Computed values

| Formula | Space group | System | experiment | Method | Mean atomic volume [Å^3/atom] |
|---|---|---|---|---|---|
| high tridymite (SiO$_2$) | - | uniaxial strain ∥ [1$\bar{1}$00]: -3% | unstrained SiO2 (P63/mmc): volume = 15.23 Å³/atom (diffraction) | non-SCC DFTB (tight binding) | 16 |
| NbTaCo6 | P4/mmm | - | - | LDA | 11 |
| Sr2LaBiO6 | P4/mmm | - | - | MACE-MPA-0 (machine-learned potential) | 17 |
| CsCl-type PdMg | - | - | volume = 15.78 Å³/atom (diffraction) | PBEsol | 16 |
| ordered GaP$_{0.75}$Sb$_{0.25}$ | Amm2, #38 | uniaxial strain ∥ [100]: +1.5% | - | RPBE | 24 |
| GaBP2 | Ima2 | - | - | PET-MAD-S 1.6 (machine-learned potential) | 16 |
| ordered CdSn$_{0.5}$Ge$_{0.5}$As$_2$ | P1, #1 | - | - | PET-OMat-S (machine-learned potential) | 28 |
| Hf1 Nb2 O9 Pb3 | Cmmm, #65 | - | - | PET-OMat-S (machine-learned potential) | 14 |